As measured, C4H8CuN2O4 (P21/c) at ambient pressure has a volume of 8.43 Å³/atom (298 K, diffraction). Calculations on C4H8CuN2O4 in P2_1/c (at 2 GPa) with r²SCAN+D3(BJ) yield an average volume per atom of 7.5 Å³ per atom.
Calculations on LaSSe2Yb in Cmc2_1 (under uniaxial strain of +0.75% in the [010] direction) with HSE06 (remark: 4f levels left out) yield a computed direct band gap of 1.772 eV, an E(ε) − E(0) of 0.269 meV/atom and a uniaxial tensile stress (negative in compression) of 0.481 GPa.
Calculations on Ba2O3V in C2/m with r2SCAN yield a magnetization M of 0.00 μB per atom.
In experiments on Al2O3 (sapphire, R-3c), the band gap is 9.0 eV (300 K). With HSE06, we obtain for theta-Al2O3 a computed direct band gap of 6.893 eV and a harmonic average of the effective mass of holes over crystal directions of 4.191 m_0.
With TASK, we obtain for S2Si in P6_322 a computed band gap E_g of 2.67 eV.
With PBEsol, we obtain for HfTi2Pt4Sb4 in Fmm2 (remark: doubtful: it relaxed to a cell whose proportions differ from the given one's by over 8%) an average volume per atom of 21.5 Å³ per atom.
Calculations on Al2GaInSb4 in R3m with r2SCAN yield an average volume per atom of 30.7 Å³ per atom.
Calculations on Mn4NiPt5 in P4/mmm (at 1.5 GPa) with r2SCAN yield a lattice parameter a of 2.891 angstrom, a unit-cell edge length c of 17.39 angstrom, a crystal density of 14.33 g/cm3, a mean NN distance of 2.673 angstrom and an average distance from the Mn site to its 12 nearest neighbors of 2.765 angstrom.
Calculations on Co3Mo2Ni3 in P-6m2 (in the Mo2Ru3Ni3 lattice) with r2SCAN yield a mean NN distance of 2.591 angstrom and an average distance from the Co site to its 12 nearest neighbors of 2.634 angstrom.
Calculations on Cd3Mg4SSe6 in Cm with PET-MAD-S 1.6 (machine-learned potential) yield a ΔH_f of -1.18 eV per atom.
With r2SCAN, we obtain for Zn2Ge2PAs3 in C2 a crystal density of 5.051 g/cm3, a mean NN distance of 2.396 angstrom, a lattice parameter a of 7.945 angstrom, a lattice parameter b of 11.07 angstrom, a unit-cell edge length c of 7.947 angstrom and an interaxial angle β in the conventional cell of 90.21 deg.
Calculations on Ge2Ni3Pt in P-6m2 with LAK yield an electronic DOS in a window of about ±0.2 eV centered on the Fermi energy of 0.573 states/eV per atom.
With r2SCAN, we obtain for InPd2Pt3 in Fddd an average volume per atom of 15.8 Å³ per atom.
With r2SCAN, we obtain for Cd3Ru2Y in P6/mmm an average volume per atom of 19.9 Å³ per atom.
Calculations on Mo2Ti3 in R-3m with SOGGA11 yield an electronic DOS in a window of about ±0.2 eV centered on the Fermi energy of 1.273 states/eV per atom.
Calculations on GaPd2Sc3Sn3 in P-6 with PBEsol yield an average volume per atom of 19.6 Å³ per atom.